compound  space group  functional  remark  ΔE_f [eV atom⁻¹]  experiment
ordered WTiSi1.5Ge0.5  Pmm2  DFT (PBEsol)  -  -0.3  -
Bi2S3  R-3m  PBE+D3(BJ)  -  -0.5  Bi2S3 (Pnma): formation enthalpy -143.1 kJ/mol, or -0.2966 eV/atom (298 K, tabulated standard enthalpy of formation)
Na2Zn2SiSe  P4mm  DFT (PBE)  doubtful: it includes the strain energy of another functional's geometry  -0.3  -
SnReSeTe3  P3m1  rev-vdW-DF2  -  0.1  -